Computed values

HSE06 run on ordered BeHg0.5Zn0.5S2 in #156 finished: calculated direct gap Eg,dir = 2.092 eV
BEEF-vdW run on TiAuNiAl in #216 finished: density of states within about 0.2 eV of the Fermi energy = 0.667 states/eV per atom, avg. Fermi velocity vF = 3.623 10⁵ m/s, polarization-averaged intraband plasma energy = 4.200 eV, orientation-averaged ρλ product = 11.62 10⁻¹⁶ Ω m²
MACE-MPA-0 (machine-learned potential) run on NbCuAl in #194 finished: Hill-averaged shear modulus GH = 62.21 GPa, E_Hill = 164.0 GPa, single-crystal elastic constant C11 = 248.1 GPa, single-crystal elastic constant C12 = 94.70 GPa, single-crystal elastic constant C13 = 125.7 GPa, single-crystal elastic constant C33 = 175.1 GPa
LDA run on PtSn2 in #58 finished: average volume per atom = 22 Å^3/atom; vs experimental value: PtSn2 (Fm-3m): volume = 22.25 Å³/atom (diffraction)
r2SCAN run on Sr2PdPt in #160 finished: minimum optical phonon frequency ω_min at the Γ point (imaginary modes negative) = 75.10 cm⁻¹
r2SCAN run on K2CdF6 in #225 finished: minimum optical phonon frequency ω_min at the Γ point (imaginary modes negative) = 47.64 cm⁻¹
PET-MAD-S 1.6 (machine-learned potential) run on In6SbAs5 in #8 (remark: without LO-TO splitting) finished: highest optical phonon frequency at Γ = 256 cm⁻¹
r2SCAN run on ordered Ba3Mg0.5Zn0.5S4 in #155 finished: me* = 0.90 mₑ
HSE06 run on Ti2Pt2SnSi in P-4m2 (remark: doubtful: it includes the strain energy of another functional's geometry) finished: ΔH_mix relative to TiPtSn (F-43m) and TiPtSi (F-43m) = 27.00 meV/atom
r2SCAN run on LuSc3In4 in I4/mmm finished: formation energy = -0.5 eV atom⁻¹
r2SCAN run on ZrW2Si2 in P4/mbm finished: density = 10.94 g/cc, mean NN distance = 2.599 Å, cell parameter a = 6.937 Å, cell length c = 3.248 Å, ⟨d⟩ from the W site to its 6 NNs = 2.597 Å
r2SCAN run on ordered GeS0.2Se0.4Te0.4 in #160 (remark: doubtful: it relaxed to a cell whose proportions differ from the given one's by over 8%) finished: static relative permittivity = 55
TPSS run on TiPtGe in #187 finished: formation energy = -0.8 eV atom⁻¹
r2SCAN run on MgZrAuZn in #216, on the lattice of MgZrAuAg (remark: without LO-TO splitting) finished: highest optical phonon frequency at Γ = 231 cm⁻¹
HSE06 run on Sn2Ge3C in #44 finished: average volume per atom = 22 Å^3/atom
mBEEF run on 2H-SiC in P63mc, +2.25% shear strain between [11-20] and [1-100] finished: energy difference ΔE with respect to the unstrained lattice = 3.503 meV/atom, shear stress = 4.868 GPa
PBEsol run on Mg6TeS5 in #8 finished: me* = 0.24 mₑ
HISS run on CuAl in #221, +1.6% biaxial strain in the (001) plane finished: density of states within about 0.2 eV of the Fermi energy = 0.246 states/eV per atom, avg. Fermi velocity vF = 9.626 10⁵ m/s, mean biaxial stress (tension positive) = -0.091 GPa
PBEsol run on Rh3In4 in #166 finished: average volume per atom = 18 Å^3/atom
PBEsol+D3(BJ) run on RbAuO2 in #12 finished: calculated direct gap Eg,dir = 1.353 eV
PBEsol run on Ac3LuO4Se2 in #8 finished: Hill-averaged shear modulus GH = 45.49 GPa, E_Hill = 117.2 GPa, max. Γ phonon freq. (computed cell) = 458.9 cm⁻¹, ΔH_mix relative to Ac2O2Se (P-3m1) and Lu2O2Se (P-3m1) = 59.89 meV/atom, Poisson's ratio from the Hill-averaged bulk and shear moduli = 0.288, longitudinal sound velocity vl (polycrystalline) = 4.216 km/s
MACE-MPA-0 (machine-learned potential) run on LaRh2Pt3 in #65 finished: minimum optical phonon frequency ω_min at the Γ point (imaginary modes negative) = 55.62 cm⁻¹
HSE06 run on ScRhNiGa in F-43m (remark: without LO-TO splitting) finished: highest optical phonon frequency at Γ = 266 cm⁻¹
PBEsol run on CaTiF6 in Fm-3m, +1% uniaxial strain along [110] (remark: without LO-TO splitting) finished: highest optical phonon frequency at Γ = 640 cm⁻¹